{"compound": "AuP", "space_group": "Imma, #74", "method": "r2SCAN meta-GGA", "theoretical energy gap [eV]": 0.8}
{"compound": "MgCr₃HfN₅", "space_group": "P1̄, #2", "method": "r2SCAN meta-GGA", "density [g cm⁻³]": 7.35, "ΔE vs. competing phases [meV atom⁻¹]": 4, "cohesive energy [eV per atom]": 5.43}
{"compound": "NaSbO₃", "space_group": "Imma, #74", "method": "r2SCAN meta-GGA", "magnetization M [μB per atom]": 0.0}
{"compound": "LiPbLuO₄", "space_group": "Cmc2₁, #36", "method": "r2SCAN meta-GGA", "theoretical energy gap [eV]": 2.1}
{"compound": "Ti₃Ta₂MoB₄", "space_group": "Amm2, #38", "method": "r2SCAN meta-GGA", "magnetization M [μB per atom]": 0.0}
{"compound": "ordered AgI₀.₅Br₀.₅", "space_group": "Pna2₁, #33", "method": "HSE06 hybrid DFT", "theoretical E_g (direct) [eV]": 2.46}
{"compound": "LuTaO₄", "space_group": "P2₁/c, #14", "system": "spin polarization neglected", "method": "r2SCAN meta-GGA", "average volume per atom [A^3/atom]": 11, "measured": "LuTaO4 (P2/c): volume 11.92 Å³/atom (diffraction)"}
{"compound": "KAlW₂O₈", "space_group": "P3̄m1, #164", "method": "r2SCAN meta-GGA", "magnetization M [μB per atom]": 0.0}